Calculated properties

Formula & Symmetry & System & Method & Remark & Result & experiment \\
\hline
BaTa$_2$As$_2$O$_{11}$ & R$\bar{3}$m, #166 & +1.2% (11$\bar{2}$0) biaxial strain & CAM-B3LYP & - & calculated smallest direct gap 7.550 eV & - \\
Hg2As3P & Pc & - & HISS & - & calculated band gap 1.4 eV & - \\
Cu2Sb-type manganese aluminum germanide & P4/nmm, #129 & uniaxial strain ∥ [001]: -1% & r2SCAN+rVV10 & - & density of states within about 0.2 eV of the Fermi level 0.320 states/eV per atom; spin polarisation near the Fermi level 45.34 %; largest spin moment on one atom 2.559 μB; energy relative to the unstrained cell 1.098 meV/atom; uniaxial stress, positive in tension -2.463 GPa & unstrained MnAlGe (P4/nmm): ordered moment 1.4 μB (powder, for Mn, neutron diffraction) \\
Ga2O3 & Pbcn & +0.5% biaxial strain in the (010) plane & MACE-MPA-0 (machine-learned potential) & - & energy relative to the unstrained cell 0.540 meV/atom; mean in-plane stress, positive in tension 1.768 GPa & - \\
CsAu (caesium auride) & Fm$\bar{3}$m, #225 & - & ωB97X & - & calculated band gap 6.1 eV & CsAu (Pm-3m): optical gap 2.5 eV (strong excitonic absorption threshold, weaker absorption at lower energies, optical absorption) \\
MgZnO2 & P-4m2 & at 4.5 GPa & QSGW & - & calculated smallest direct gap 5.696 eV & MgZnO2 (alloy, P63mc): band gap 4.5 eV (film) \\
antiperovskite Ca$_3$SnO & - & (111) plane strained biaxially by +1.5%, remaining dimensions unchanged & optB88-vdW & without LO-TO splitting & top optical phonon 285 cm-1 & - \\
Ti$_3$Si$_4$C$_7$ & R3m, #160 & (10$\bar{1}$0) plane strained biaxially by +2%, remaining dimensions unchanged & r2SCAN+D3(BJ) & - & energy relative to the unstrained cell 13.65 meV/atom; mean in-plane stress, positive in tension 9.229 GPa & - \\
ordered Zr$_2$BSn$_{0.5}$Ge$_{0.5}$ & P$\bar{6}$m2, #187 & - & DFT-HSE06 & - & density of states within about 0.2 eV of the Fermi level 0.237 states/eV per atom & - \\
InGa5Sb5As & P3m1 & - & DFT-PBEsol & - & elastic constant C44 25.63 GPa; Poisson's ratio (Hill average) 0.266; Vickers hardness (empirical estimate) 4.266 GPa; longitudinal speed of sound in a polycrystal 3.990 km/s; transverse speed of sound in a polycrystal 2.253 km/s; elastic Debye temperature 244.2 K & - \\
ordered YTe$_{0.5}$Se$_{0.5}$ & P4mm, #99 & - & DFT-HSE06 & - & calculated band gap 0.0 eV & - \\
PbGe6Si & P3m1 & - & DFT-r2SCAN & without LO-TO splitting & top optical phonon 361 cm-1 & - \\
Sr$_2$CN$_2$F$_2$ & P$\bar{3}$m1, #164 & - & DFT-PBEsol & - & mean electron mass 0.61 m_e & - \\
ordered Si$_{0.75}$Ge$_{0.25}$O$_2$ & P1, #1 & - & r2SCAN+rVV10 & doubtful: it includes the strain energy of another functional's geometry & energy of mixing from GeO2 and SiO2 in the Ama2 structure 6.538 meV/atom & - \\
ordered CdS$_{0.25}$Se$_{0.5}$Te$_{0.25}$ & P3m1, #156 & - & DFT-r2SCAN & - & energy of formation -0.7 eV/atom & - \\
Ru$_2$IrNi & Pmm2, #25 & - & MS1 & - & density of states within about 0.2 eV of the Fermi level 1.124 states/eV per atom; mean Fermi velocity 3.608 10⁵ m/s & - \\
RhPt$_2$Zn$_3$ & P4/mmm, #123 & - & DFT-PBEsol & without LO-TO splitting & top optical phonon 229 cm-1 & - \\
ordered In$_{0.6}$Al$_{0.4}$P$_{0.6}$As$_{0.4}$ & Imm2, #44 & -1% (001) biaxial strain & DFT-HSE06 & - & calculated band gap 1.6 eV & - \\
HfZrTiS6 & R3 & - & HSE06+D3(BJ) & - & volume 20 Å³/atom & - \\
TiRu$_2$RhAl$_2$ & P4mm, #99 & - & WC & - & volume 14 Å³/atom & - \\
BaBi$_2$Al$_2$O$_7$ & R32, #155 & -0.75% (0001) biaxial strain & DD-PBE0 & - & calculated smallest direct gap 5.887 eV & - \\
CsHF$_2$ (caesium bifluoride) & R$\bar{3}$m, #166 & - & DFT-r2SCAN & - & volume 23 Å³/atom & - \\
TlInCd$_2$F$_4$Cl$_2$ & I4mm, #107 & at a pressure of 4 GPa & GW (G₀W₀@HSE06) & - & calculated smallest direct gap 4.713 eV & - \\
Hg$_2$WO$_4$ (mercury(I) tungstate) & C2/c, #15 & - & N12-SX & - & calculated band gap 2.9 eV & - \\